First-principles data

Formula & Space group & Case & Functional & Remark & Result & lab value \\
\hline
GaP & R-3m & +3.6% biaxial strain in the (0001) plane & DFT (PBEsol) & without LO-TO splitting & ω$_{max}$(Γ) 446 cm^-1 & unstrained GaP (zinc blende, F-43m): highest zone-centre phonon 367.3 cm⁻¹ (300 K, Raman scattering) \\
Pb$_{7}$SeTe$_{6}$ & C2/m & -0.8% biaxial strain in the (001) plane & DFT (PBEsol) & - & average volume per atom 32 Å3/atom & - \\
Ti5RuAl10 & P4mm & - & DFT (LDA) & - & DOS within ~0.4 eV of E$_{F}$ 0.542 states/eV per atom & - \\
In2GaAlP4 & P-4m2 & +1% biaxial strain in the (001) plane, other dimensions held & GLLB-SC & - & hole eff. mass (directional harmonic avg.) 0.254 m_0 & - \\
RuCo$_{4}$Cu & C2/m & - & DFT (PBEsol) & - & total magnetic moment per atom 1.0 μ_B/atom & - \\
Sc$_{2}$BiFeO$_{6}$ & Cm & -1% biaxial strain in the (001) plane & DFT (PBEsol) & - & lattice constant a 8.325 Å; lattice parameter b 5.941 Å; c-axis lattice parameter 6.787 Å; crystal density 4.460 g/cm^3; avg. NN distance r$_{NN}$ 1.930 Å; shortest bond length from Sc to its first coordination sphere 1.942 Å & - \\
ε-TiH$_{2}$ & I4/mmm & +0.5% biaxial strain in the (110) plane & DFT (PBEsol) & - & out-of-plane strain normal to (110) -0.802 % & - \\
LiTaO$_{3}$ & C2/c & - & DFT (PBE) & - & calculated minimum direct band gap 4.201 eV & LiTaO3 (R3c): smallest direct gap 4.9 eV (298 K) \\
MgZn$_{3}$SSe$_{3}$ & Pm & - & DFT (r2SCAN) & - & hole eff. mass (directional harmonic avg.) 0.377 m_0 & - \\
rock-salt LiH & - & +2% biaxial strain in the (001) plane, other dimensions held & DFT (PBEsol) & - & avg. NN distance r$_{NN}$ 1.987 Å; shortest bond length from Li to its first coordination sphere 1.987 Å; maximum first-shell bond length around lithium 2.026 Å & - \\
PtCuAl$_{5}$ & Cm & on the lattice of NiCuAl5 & LAK & - & calculated bandgap energy 0.0 eV & - \\
AgMg$_{2}$OH$_{3}$ & P4/mmm & - & RPBE & doubtful: it includes the strain energy of another functional's geometry & formation energy per atom -0.4 eV/atom & - \\
CoNi$_{3}$Sn$_{4}$ & R3 & - & DFT (PBE) & - & frequency of the lowest Γ-point optical mode (negative values denote imaginary frequencies) 64.71 cm^-1 & - \\
In3Ga2PSb4 & R3m & - & PBE+D4 & doubtful: it includes the strain energy of another functional's geometry & formation energy per atom -0.1 eV/atom & - \\
WMoS4 & - & sheet, +4% biaxial strain in its plane & DFT (LDA) & - & EA 4.8 eV & - \\
GaAlP$_{2}$ & P-4m2 & -1.6% biaxial strain in the (100) plane & RPBE+D3 & - & average volume per atom 20 Å3/atom & - \\
In$_{6}$CrO$_{12}$ & R-3 & - & DFT (PBEsol) & doubtful & hole eff. mass (directional harmonic avg.) 6.410 m_0 & - \\
CuIr & P-6m2 & - & DFT (PBEsol) & - & bulk modulus B 266 GPa & - \\
CdSc$_{2}$Si$_{2}$O$_{8}$ & P-3c1 & - & DFT (PBE) & - & crystal density 3.381 g/cm^3; avg. NN distance r$_{NN}$ 1.743 Å; lattice constant a 5.379 Å; c-axis lattice parameter 15.15 Å; mean bond length between the Cd site and its 6 nearest neighbours 2.389 Å & - \\
TaZrSi2 & Pmc21 & - & DFT (PBE) & - & crystal density 8.280 g/cm^3; avg. NN distance r$_{NN}$ 2.551 Å; lattice constant a 3.788 Å; lattice parameter b 5.156 Å; c-axis lattice parameter 6.743 Å; mean bond length between the Ta site and its 7 nearest neighbours 2.716 Å & - \\
PbSnO$_{2}$ & P4mm & - & PBEsol+D3(BJ) & - & frequency of the lowest Γ-point optical mode (negative values denote imaginary frequencies) 104.5 cm^-1 & - \\
zinc-blende InP & F-43m & +2% uniaxial strain along [111], other dimensions held & hybrid DFT (HSE06) & - & calculated bandgap energy 1.1 eV & unstrained InP (F-43m): band gap 1.35 eV (300 K) \\
vacancy-ordered double perovskite Cs2PtCl6 & Fm-3m & - & rev-vdW-DF2 & - & average volume per atom 30 Å3/atom & volume 29.41 Å³/atom (diffraction) \\
TiVO$_{4}$ & P2$_{1}$/c & -1.5% biaxial strain in the (001) plane & DFT (LDA) & - & calculated bandgap energy 0.0 eV & - \\